Simulation summary

When Ta2AuAl in Cmm2 is calculated with PBEsol, the lowest Γ-point phonon frequency excluding acoustic modes (imaginary reported as negative) is 53.80 cm⁻¹, the electron-phonon coupling strength λ is 0.473 and the 300 K electron mean free path is 5.856 nm.
When Hf2VAu in P4/mmm is calculated with SevenNet-0 (machine-learned potential), the lowest Γ-point phonon frequency excluding acoustic modes (imaginary reported as negative) is 60.29 cm⁻¹.
We ran PBEsol on Ba2CdH6 in P-3m1 and found that its lowest Γ-point phonon frequency excluding acoustic modes (imaginary reported as negative) is 82.83 cm⁻¹.
When Mg2Ni in I4/mcm is calculated with SevenNet-l3i5 (machine-learned potential), the lowest Γ-point phonon frequency excluding acoustic modes (imaginary reported as negative) is 77.83 cm⁻¹.
We ran r2SCAN on Ca2TaN3 in C2/c and found that its lowest Γ-point phonon frequency excluding acoustic modes (imaginary reported as negative) is 97.27 cm⁻¹.
When Li2TeIBr5 in Cm (+2% uniaxial strain along [100], other dimensions held) is calculated with PET-OMat-S+D3(BJ) (machine-learned potential), the lowest Γ-point phonon frequency excluding acoustic modes (imaginary reported as negative) is 55.20 cm⁻¹.
We ran PBEsol on ordered NbAs0.125P0.875 in Cmm2 (at 12 GPa) and found that its lowest Γ-point phonon frequency excluding acoustic modes (imaginary reported as negative) is 94.60 cm⁻¹.
When half-Heusler NbIrGe in F-43m is calculated with optB88-vdW, the lowest Γ-point phonon frequency excluding acoustic modes (imaginary reported as negative) is 189.9 cm⁻¹.
When unstrained Mg2GeO4 (Fd-3m) is measured, the refractive index is 1.769 (powder, at 589 nm, grain immersion in white light). When γ-magnesium orthogermanate (-2% biaxial strain in the (001) plane) is calculated with r2SCAN, the lowest Γ-point phonon frequency excluding acoustic modes (imaginary reported as negative) is 210.4 cm⁻¹, the average ε∞ is 3.152, the orientationally averaged refractive index in the long-wavelength limit is 1.775 and the birefringence (ne − no) is 0.019.
We ran r2SCAN on V2FePd5 in I4/mmm (on the lattice of Co2FePd5) (remark: doubtful: the run may have ended in a false, metastable or unconverged electronic or spin state) and found that its lowest Γ-point phonon frequency excluding acoustic modes (imaginary reported as negative) is 31.15 cm⁻¹.
We ran r2SCAN on ZrMnCoGe in F-43m (on the lattice of TiMnCoGe) and found that its lowest Γ-point phonon frequency excluding acoustic modes (imaginary reported as negative) is 253.2 cm⁻¹.
We ran HSE06 on RuSn2 in I4/mcm (+1.6% biaxial strain in the (100) plane) and found that its lowest Γ-point phonon frequency excluding acoustic modes (imaginary reported as negative) is 87.00 cm⁻¹.
We ran r2SCAN+D4 on Ca2LiO2Br in R-3m and found that its lowest Γ-point phonon frequency excluding acoustic modes (imaginary reported as negative) is 72.97 cm⁻¹, its average ε∞ is 3.157, its orientationally averaged refractive index in the long-wavelength limit is 1.777 and its birefringence (ne − no) is -0.100.
When chalcopyrite zinc tin phosphide (-0.8% uniaxial strain along [001]) is calculated with PET-OMat-S (machine-learned potential), the lowest Γ-point phonon frequency excluding acoustic modes (imaginary reported as negative) is 81.41 cm⁻¹.
We ran HSE06 on WCo2Cu in I4/mmm (remark: doubtful: a missing or small moment may come from starting with too little spin, or none) and found that its lowest Γ-point phonon frequency excluding acoustic modes (imaginary reported as negative) is 145.0 cm⁻¹.
When Heusler Co2MnSb in Fm-3m (at 3 GPa) is calculated with CHGNet 0.3.0 (machine-learned potential), the lowest Γ-point phonon frequency excluding acoustic modes (imaginary reported as negative) is 79.38 cm⁻¹.
When TiNb2AlC2 in P3m1 is calculated with PBEsol, the lowest Γ-point phonon frequency excluding acoustic modes (imaginary reported as negative) is 70.40 cm⁻¹, the e-ph resistivity at 300 K (I ∥ ab) is 25.05 μΩ·cm, the c-axis resistivity due to electron-phonon scattering at 300 K is 93.17 μΩ·cm, the electron-phonon coupling strength λ is 0.292 and the 300 K electron mean free path is 6.931 nm.
We ran r2SCAN on K3Bi3Te2SSe3 in Cm and found that its lowest Γ-point phonon frequency excluding acoustic modes (imaginary reported as negative) is 35.86 cm⁻¹.
We ran HSE06 on Ni2PdS4 in Cmmm (at 12 GPa) and found that its lowest Γ-point phonon frequency excluding acoustic modes (imaginary reported as negative) is -70.03 cm⁻¹.
In the lab, unstrained ZnS (sphalerite, F-43m) shows a refractive index of 2.368 (visible). In the lab, unstrained ZnS (zincblende, F-43m) shows an electronic permittivity of 5.14. We ran PBEsol on zinc-blende ZnS in F-43m (+2.25% shear strain between [110] and [001]) and found that its lowest Γ-point phonon frequency excluding acoustic modes (imaginary reported as negative) is 277.7 cm⁻¹, its average ε∞ is 6.068 and its orientationally averaged refractive index in the long-wavelength limit is 2.463.
We ran MACE-MPA-0 (machine-learned potential) on Y2RuNiZn in Imm2 (-2% biaxial strain in the (001) plane) and found that its lowest Γ-point phonon frequency excluding acoustic modes (imaginary reported as negative) is 92.85 cm⁻¹.
We ran PBEsol on C40 titanium disilicide and found that its lowest Γ-point phonon frequency excluding acoustic modes (imaginary reported as negative) is 143.2 cm⁻¹.
When Ge3Sn3Se2Te4 in C2/m is calculated with r2SCAN, the lowest Γ-point phonon frequency excluding acoustic modes (imaginary reported as negative) is -49.90 cm⁻¹.
When CsTlIn2Br4 in P2/m is calculated with AM05, the lowest Γ-point phonon frequency excluding acoustic modes (imaginary reported as negative) is -26.57 cm⁻¹.
We ran HSE06 on HfMnAu4 in P4/mmm (at 16 GPa) and found that its lowest Γ-point phonon frequency excluding acoustic modes (imaginary reported as negative) is 74.17 cm⁻¹.
When Hg3Zn5S7Se in P3m1 is calculated with PET-MAD-S 1.6 (machine-learned potential), the lowest Γ-point phonon frequency excluding acoustic modes (imaginary reported as negative) is 16.56 cm⁻¹, the mean phonon thermal conductivity κph at a temperature of 300 K is 1.304 W/m·K, the lattice contribution to the thermal conductivity normal to the c axis at 300 K is 1.689 W/m·K, the κph ∥ c at 300 K is 0.535 W/m·K and the isotropic average of the lattice thermal conductivity tensor at 300 K in the absence of isotopic disorder is 1.332 W/m·K.
We ran r2SCAN on ZnInGaHfN4 in Pm and found that its lowest Γ-point phonon frequency excluding acoustic modes (imaginary reported as negative) is 94.96 cm⁻¹.
When Sc3Zn in I4/mmm is calculated with PET-OMat-S (machine-learned potential), the lowest Γ-point phonon frequency excluding acoustic modes (imaginary reported as negative) is 85.40 cm⁻¹.
We ran PBEsol on NbW in Fd-3m (-3% uniaxial strain along [001]) and found that its lowest Γ-point phonon frequency excluding acoustic modes (imaginary reported as negative) is 171.0 cm⁻¹.
When Cd4HgSeTe4 in I-4m2 is calculated with HISS, the lowest Γ-point phonon frequency excluding acoustic modes (imaginary reported as negative) is 26.38 cm⁻¹.
We ran PBEsol on NiAsTe in Pmn21 and found that its lowest Γ-point phonon frequency excluding acoustic modes (imaginary reported as negative) is 89.07 cm⁻¹.
We ran r2SCAN on RbCd4P2Sb in R-3m (on the lattice of RbCd4P2As) and found that its lowest Γ-point phonon frequency excluding acoustic modes (imaginary reported as negative) is 31.89 cm⁻¹.